Computed values

NaGaSi (space group No. 194) / LDA / lowest optical phonon at the zone centre (negative if imaginary) 32.70 cm⁻¹
VZn3 (space group No. 221) / PBEsol / volume 13.3 Å³/atom; vs observed: volume = 14.24 Å³/atom (diffraction)
AgSbSn (space group Amm2) / r²SCAN / energy of formation 0.16 eV/atom
PdSn (space group No. 62) / PBEsol / density of states within about 0.2 eV of the Fermi level 0.238 states/eV per atom
MoMn2Al (space group No. 225) / PBEsol / density of states within about 0.2 eV of the Fermi level 0.790 states/eV per atom / mean Fermi velocity 2.477 10⁵ m/s / spin polarisation near the Fermi level -69.52 % / largest spin moment on one atom 0.640 μB
HfZrN2 (space group P-3m1) / r²SCAN / phonon-limited resistivity at 300 K 18.1 μΩ cm
ZnZr3 (space group No. 59), keeping the MgZr3 lattice / PBEsol / phonon-limited resistivity at 300 K 143.1 μΩ cm
Zn2AlBiO6 (space group No. 146), biaxial ε∥ = -3%, (11-20) plane / r²SCAN (remark: without LO-TO splitting) / top optical phonon 669 cm-1
Ti2Sn (space group No. 194), biaxial ε∥ = -1.5%, (0001) plane / PET-OMat-S (machine-learned potential) / volume 17.9 Å³/atom; vs observed: unstrained Ti2Sn (P63/mmc): volume = 17.81 Å³/atom (diffraction)
BaSrCuAg (space group No. 216), keeping the BaSrPdAg lattice / HISS / density of states within about 0.2 eV of the Fermi level 0.696 states/eV per atom / mean Fermi velocity 5.320 10⁵ m/s
La2YScO6 (space group No. 1) / PBEsol / static permittivity 17.1
SnZr3SSe7 (space group P3m1) / rVV10 / energy of formation -1.11 eV/atom
Ti4Ru (space group No. 87) / PET-MAD-S 1.6 (machine-learned potential) / bulk modulus 131 GPa
GaCl2I (space group No. 2) / HSE06+D3 / lowest optical phonon at the zone centre (negative if imaginary) 28.48 cm⁻¹
GaAl4SbAs4 (space group Imm2), at 6 GPa / r²SCAN+D4 (remark: doubtful) / static permittivity 10.5
MoIr5Al4 (space group No. 123) / HSE06 / energy of formation -0.98 eV/atom